crystal	symmetry	case	theory	theoretical direct gap E<sub>g</sub>,dir [eV]	observed
HfSnS4	P3m1	+4.5% uniaxial strain along [1-100], other dimensions held	rVV10	1.435	-
rhombohedral ordered Sc<sub>0.5</sub>Al<sub>0.5</sub>N	R3m	-	DFT (PBEsol)	2.702	-
α-SnSe	Pnma	-1.6% uniaxial strain along [100]	evGW@r2SCAN	1.336	unstrained SnSe (orthorhombic, Pnma): smallest direct gap 1.2 eV (300 K)
trigonal ZrSn<sub>2</sub>S<sub>3</sub>Se<sub>3</sub>	P3m1	ε = +1.5% along [11-20], all other strain components zero	GW (G₀W₀@r2SCAN)	2.082	-
Ge2Si	P3m1	-2.25% biaxial strain in the (0001) plane, other dimensions held	hybrid DFT (HSE06)	1.835	-
InNbO3	R3m	-	hybrid DFT (HSE06)	1.721	-
monoclinic Al<sub>2</sub>Cu<sub>2</sub>S<sub>2</sub>TeSe	Cm	-	GAM	0.649	-
CuGaSeTe	I212121	-	PBEsol0	1.704	CuGaSeTe (I-42d): band gap 1.5 eV (film, optical transmittance and reflectance)
orthorhombic Ba<sub>2</sub>SrO<sub>3</sub>	Cmcm	-	DD-RSH-CAM	5.387	-
ordered In0.25Ga0.25Al0.5N	C2/m, no. 12	under 7.5 GPa pressure	hybrid DFT (HSE06)	3.711	-
monoclinic AlBiO<sub>3</sub>	C2/m	+2% (001) biaxial strain	DD-r2SCANH	5.225	-
monoclinic CaMg<sub>3</sub>Se<sub>4</sub>	Cm	under 2 GPa	hybrid DFT (HSE06)	2.743	-